Calculated properties

With DFT (LDA), we obtain for hexagonal NbB₂ (uniaxial strain ε = +0.5% along [0001]) a N(E) within ~0.2 eV of EF of 0.336 states/eV per atom and a Fermi velocity averaged over the Fermi surface of 8.280 10⁵ m/s.

With optB88-vdW, we obtain for rock-salt HfN [Fm-3m] (+3% biaxial strain in the (001) plane) a basal-plane ρλ of 7.149 10⁻¹⁶ Ω m², a ρ0λ along c of 6.575 10⁻¹⁶ Ω m², a strain energy of 37.97 meV atom⁻¹ and an average in-plane stress (tensile positive) of 16.24 GPa.

Calculations on GaAlN₂ [P4/nmm] with CHGNet 0.3.0 (machine-learned potential) (remark: doubtful: it relaxed to a cell whose proportions differ from the given one's by over 8%) yield a V/N of 9.5 Å3/atom.

Calculations on cuprite Cu₂O (+1% biaxial strain parallel to (001)) with WC yield a computed minimum vertical band gap of 0.521 eV. Experimentally, unstrained Cu2O (Pn-3m) has a band gap of 2.1 eV (298 K).

Calculations on Pt (-1.2% biaxial strain parallel to (001)) with DFT (PBEsol) yield a basal-plane ρλ of 3.410 10⁻¹⁶ Ω m², a ρ0λ along c of 3.529 10⁻¹⁶ Ω m², a strain energy of 3.925 meV atom⁻¹ and an average in-plane stress (tensile positive) of -3.681 GPa.

With DFT (LDA), we obtain for rock-salt NaBr [Fm-3m] (at 1 GPa) a computed energy band gap of 3.99 eV. In the lab, NaBr (Fm-3m) at ambient pressure shows an optical gap of 6.7 eV (lowest absorption peak).

Calculations on K2Te [Fm-3m] (-1% biaxial strain in the (001) plane) with PBE+D3 yield a computed minimum vertical band gap of 2.294 eV.

Calculations on ReC₂ [P6₃/mmc] (cell parameters taken from ReB₂) with DFT (r2SCAN) yield a N(E) within ~0.2 eV of EF of 0.540 states/eV per atom, a direction-averaged Drude plasma frequency of 7.771 eV, an ab-plane unscreened plasma frequency of 7.783 eV, a Drude plasma energy ħω_p along the c axis of 7.746 eV, a (ρλ)_avg over directions of 5.437 10⁻¹⁶ Ω m² and a basal-plane ρλ of 5.559 10⁻¹⁶ Ω m².

With GW (G0W0@PBE), we obtain for antifluorite K₂Se [Fm-3m] (cell parameters taken from K₂S) a computed minimum vertical band gap of 4.203 eV.

Calculations on Ti₂AlCu [P4mm] (cell parameters taken from Ti₂RuCu) with DFT (PBEsol) yield a ⟨dNN⟩ of 2.609 angstrom and a mean distance d_avg of the 14 nearest atoms from the Al site of 2.805 angstrom.

With DFT (PBEsol), we obtain for D022 TiAl3 [I4/mmm] (at 9 GPa) a lattice constant a of 3.729 angstrom, a lattice constant c of 8.350 angstrom, a crystal density of 3.685 g cm⁻³, a ⟨dNN⟩ of 2.637 angstrom, a shortest Al–X distance (X in the first shell) of 2.637 angstrom and a longest Al–X distance (X = first-shell neighbor) of 2.799 angstrom. When TiAl3 (I4/mmm) at ambient pressure is measured, the density is 3.36 g/cm³. When TiAl3 (TiAl3 type (DO22), I4/mmm) at ambient pressure is measured, a = 3.85, c = 8.6 Å.

Calculations on TaWN2 [P-6m2] with DFT (PBEsol) yield a mean free path le of conduction electrons at 300 K of 3.410 nm.